Simulation summary

According to PET-OMAD-S+D3(BJ) (machine-learned potential), InGa₃SeS₃ (space group P3m1, #156) (-1% uniaxial deformation along [0001]) has an atomic volume of 21.8 A^3/atom. According to r2SCAN+rVV10, cinnabar CdTe (space group P3121) (remark: doubtful: it includes the strain energy of another functional's geometry) has an energy relative to the rock-salt phase of -49.94 meV atom⁻¹. According to DFT (LDA), MgZnO2 (space group Cm) has an atomic volume of 11.6 A^3/atom. At the SevenNet-l3i5 (machine-learned potential) level, the lanthanum yttrium lutetium oxide La₂YLuO₆ (space group P3m1, #156) (remark: without LO-TO splitting) shows a top zone-centre optical mode of 525 cm⁻¹. At the DFT-r2SCAN level, the cesium cadmium nickel fluoride Cs₄CdNi₃F₁₂ (space group R3̄m, #166) shows a largest local magnetic moment (spin contribution) of 1.760 μB. According to DFT-PBE, a nanosheet of strontium hafnium selenide SrHfSe₆ has a mean NN distance of 2.811 angstrom, an out-of-plane distance between the outermost atoms of 8.815 angstrom, an a-axis length of 3.918 angstrom and an average distance from the Se site to the atoms in its nearest-neighbour shell of 3.020 angstrom. In experiments on MgS (Fm-3m) at ambient pressure, the highest zone-centre phonon is 240 cm⁻¹ (infrared spectroscopy). According to DFT-PBEsol, rock-salt MgS (space group Fm-3m) (at 5 GPa) (remark: without LO-TO splitting) has a top zone-centre optical mode of 296 cm⁻¹. At the PBE0@PBE level, the yttrium lutetium oxide YLuO₃ (space group P6₃/mmc, #194) (-1.2% uniaxial deformation along [0001]) shows a theoretical minimum vertical band gap of 5.806 eV. At the DFT-PBE level, YAlTaNbO₈ (space group P2, #3) shows a directionally averaged hole effective mass (harmonic mean) of 1.880 mₑ. In the lab, RbSnI3 (Pnma) shows a volume of 41.84 Å³/atom (diffraction). At the PBE+SOC level, rubidium tin triiodide (RbSnI₃) (space group Pm3̄m, #221) shows an atomic volume of 49.7 A^3/atom. At the GFN1-xTB (tight binding) level, SnGeSi8C10 (space group Pm) shows an atomic volume of 11.6 A^3/atom. According to Tersoff (force field), Ge₇Si (space group P3m1, #156) (biaxial ε∥ = +2%, (0001) plane) has a strain-induced change in total energy of 10.07 meV atom⁻¹ and a ⟨σ∥⟩ (tension positive) of 3.502 GPa.